DFT results

Calculations on CaLiAs (P-62m) with DFT-PBE yield a volume per atom of 21 A^3/atom.
With DFT-PBE, we obtain for AlGaMgSe4 (R3m) a compression modulus of 34 GPa.
With DFT-PBE, we obtain for Al5PAs4 (I-4) (-3% biaxial strain in the (001) plane) a calculated E_g of 1.4 eV.
With DFT-r2SCAN, we obtain for LiInO2 (P63/mmc) a calculated lowest direct band-gap energy E_dir of 2.429 eV.
Calculations on monoclinic NbW2TaSi5 (#8) with PET-OMat-S (machine-learned potential) yield an isotropic shear modulus μ (Hill approximation) of 112.7 GPa, an isotropic Young's modulus in the Voigt–Reuss–Hill (VRH) scheme of 282.4 GPa, a Poisson's ratio from the Hill-averaged bulk and shear moduli of 0.253, an aggregate compressional wave velocity V_P of 5.957 km s⁻¹, an aggregate shear-wave velocity V_S of 3.428 km s⁻¹ and a Debye characteristic temperature from elastic data of 459.2 K.
With DFT-r2SCAN, we obtain for orthorhombic BaTiSe3 (#38) an enthalpy of formation of -1.7 eV per atom.
With DFT (LDA), we obtain for trigonal TaAsBr (#164) a volume per atom of 20 A^3/atom.
Calculations on cubic CaB6 (#221) (uniaxially strained by -1.5% along [001]) with DFT-r2SCAN yield a strain energy per atom of 3.308 meV per atom and a uniaxial tensile stress (negative in compression) of -6.819 GPa.
Calculations on rhombohedral GaBP2 (#160) with PW91 yield an enthalpy of formation of -0.2 eV per atom.
With RPBE, we obtain for an atomically thin sheet of Ni2PClBr2 (in-plane uniaxial ε = +3%, ⊥ shortest lattice translation, other dimensions kept constant) a near-Fermi-level density of states (DOS, window half-width ≈ 0.2 eV) of 0.425 states/eV per atom, a spin polarization near E_F of 9.06 %, a largest on-site spin moment of 0.876 μ_B and a 2D uniaxial stress σ (positive in tension) of 1.184 N/m.
With DFT-PBE, we obtain for rhombohedral NiPt (#166) a near-Fermi-level density of states (DOS, window half-width ≈ 0.2 eV) of 1.433 states/eV per atom, an average band velocity magnitude at E_F of 3.401 10⁵ m/s, a spin polarization near E_F of -66.99 % and a largest on-site spin moment of 0.820 μ_B. As measured, Ni0.5Pt0.5 (alloy, Fm-3m) has an ordered moment of 0.28 μB (for Ni, magnetic diffuse neutron scattering).
Calculations on monoclinic SnO2 (#15) with rigid-ion Morse (force field) yield a volume per atom of 17 A^3/atom. As measured, SnO2 (P42/mnm) has a volume of 11.92 Å³/atom (diffraction).
With DFT-r2SCAN, we obtain for HfTi2V2N5 (R-3m) (+0.8% uniaxial strain along [0001]) a volume per atom of 10 A^3/atom.
With DFT-PBE, we obtain for cubic TiWCo4 (#216) (-3% strain along [110], no Poisson relaxation) an average nearest-neighbor distance of 2.421 Å, a minimum first-shell distance around Ti of 2.680 Å and a longest Ti–neighbour distance in the first coordination sphere of 2.854 Å.
With DFT (LDA), we obtain for monoclinic SnPtTe4 (#10) a near-Fermi-level density of states (DOS, window half-width ≈ 0.2 eV) of 0.402 states/eV per atom.
With DFT-r2SCAN, we obtain for monoclinic CaPbHfTiO6 (#6) (pressurized to 3 GPa) (remark: doubtful: the cells may differ in a second way, such as a distortion that only some of them made, so their differences needn't come from the stated change) a conduction-band effective mass of 1.51 m_0.